Calculated properties

HSE06 hybrid DFT gives InBiO4 (space group P2/c) (remark: without LO-TO splitting) a maximum zone-center phonon frequency (no LO-TO splitting) of 693 cm⁻¹.

r2SCAN meta-GGA gives InAl₂As₃ (space group Imm2) (2 GPa) (remark: without LO-TO splitting) a maximum zone-center phonon frequency (no LO-TO splitting) of 370 cm⁻¹.

r2SCAN meta-GGA gives tetragonal zircon BiVO₄ (under biaxial strain of -0.8% in the (001) plane) (remark: without LO-TO splitting) a maximum zone-center phonon frequency (no LO-TO splitting) of 884 cm⁻¹. Experimentally, unstrained BiVO4 (I41/amd) has a highest zone-centre phonon of 858 cm⁻¹ (Raman).

MACE-MPA-0 (machine-learned potential) predicts that rock-salt ZrN (space group Fm3̄m) (under biaxial strain of -1.6% in the (111) plane) (remark: without LO-TO splitting) has a maximum zone-center phonon frequency (no LO-TO splitting) of 431 cm⁻¹.

GGA-PBEsol gives Mg₂CdNi₃Zn₂ (space group Immm) (remark: without LO-TO splitting) a maximum zone-center phonon frequency (no LO-TO splitting) of 314 cm⁻¹.

GGA-PBEsol gives GaN (strained +4.5% in shear between [11̄00] and [112̄0]) (remark: without LO-TO splitting) a maximum zone-center phonon frequency (no LO-TO splitting) of 677 cm⁻¹. When unstrained GaN (P63mc) is measured, the highest zone-centre phonon is 692 cm⁻¹ (300 K, inelastic x-ray scattering).

r2SCAN meta-GGA gives Ba₂P₂O₇ (space group C2/m) (remark: without LO-TO splitting) a maximum zone-center phonon frequency (no LO-TO splitting) of 1089 cm⁻¹.

GGA-PBEsol gives ordered Mg₀.₅Zn₀.₂₅Cd₀.₂₅Te (space group Pm) (+2.4% (001) biaxial strain, out-of-plane dimension fixed) (remark: without LO-TO splitting) a maximum zone-center phonon frequency (no LO-TO splitting) of 242 cm⁻¹.

r2SCAN meta-GGA predicts that ordered La₃CuSi₀.₅Ge₀.₅Se₇ (space group P3) (-1.2% uniaxial deformation along [11̄00]) (remark: doubtful: the cell may not be fully relaxed; without LO-TO splitting) has a maximum zone-center phonon frequency (no LO-TO splitting) of 435 cm⁻¹.

GGA-PBEsol predicts that TiSn₃S₇Se (space group R3m) (remark: without LO-TO splitting) has a maximum zone-center phonon frequency (no LO-TO splitting) of 327 cm⁻¹.

rev-vdW-DF2 gives PdPtH₆ (space group R3̄) (remark: without LO-TO splitting) a maximum zone-center phonon frequency (no LO-TO splitting) of 1979 cm⁻¹.

HSE06 hybrid DFT predicts that K₃F₂Br (space group Immm) (+1.5% uniaxial deformation along [100]) (remark: without LO-TO splitting) has a maximum zone-center phonon frequency (no LO-TO splitting) of 218 cm⁻¹.

HSE12+SOC predicts that Na₃TeF (space group Pm3̄m) (under biaxial strain of -1.6% in the (001) plane) (remark: without LO-TO splitting) has a maximum zone-center phonon frequency (no LO-TO splitting) of 262 cm⁻¹.

PET-MAD-S 1.6 (machine-learned potential) predicts that Y₃CuSnS₇ (space group P6₃) (remark: without LO-TO splitting) has a maximum zone-center phonon frequency (no LO-TO splitting) of 384 cm⁻¹.

HISS+SOC predicts that BaY₂O₄ (space group Fd3̄m) (remark: without LO-TO splitting) has a maximum zone-center phonon frequency (no LO-TO splitting) of 586 cm⁻¹.

rev-vdW-DF2 gives Ti₂Ge (space group I4/mcm) (cell parameters taken from Hf₂Ge) (remark: without LO-TO splitting) a maximum zone-center phonon frequency (no LO-TO splitting) of 247 cm⁻¹.

BEEF-vdW gives Cs₂CaH₂F₂ (space group I4/mmm) (remark: without LO-TO splitting) a maximum zone-center phonon frequency (no LO-TO splitting) of 860 cm⁻¹.

PET-MAD-S 1.6 (machine-learned potential) predicts that Li₂LaBiTe₄ (space group P2/m) (remark: without LO-TO splitting) has a maximum zone-center phonon frequency (no LO-TO splitting) of 191 cm⁻¹.

SevenNet-0 (machine-learned potential) predicts that Ga₂Al₃PN₄ (space group R3m) (remark: without LO-TO splitting) has a maximum zone-center phonon frequency (no LO-TO splitting) of 729 cm⁻¹.

PET-OMat-S (machine-learned potential) predicts that TiW₂CN₂ (space group P3m1) (remark: without LO-TO splitting) has a maximum zone-center phonon frequency (no LO-TO splitting) of 704 cm⁻¹.

HSE06 hybrid DFT gives TaWSi₂C₄ (space group P3m1) (remark: without LO-TO splitting) a maximum zone-center phonon frequency (no LO-TO splitting) of 843 cm⁻¹.

GGA-PBEsol gives Ba2LuAgO4 (space group P4/mmm) (remark: without LO-TO splitting) a maximum zone-center phonon frequency (no LO-TO splitting) of 639 cm⁻¹.

PET-OMat-S (machine-learned potential) gives HfVGe₄ (space group C2/m) (remark: without LO-TO splitting) a maximum zone-center phonon frequency (no LO-TO splitting) of 230 cm⁻¹.

HSE06 hybrid DFT predicts that ordered Mg₀.₇₅Zn₀.₂₅S₀.₇₅Te₀.₂₅ (space group R3m) (remark: without LO-TO splitting) has a maximum zone-center phonon frequency (no LO-TO splitting) of 332 cm⁻¹.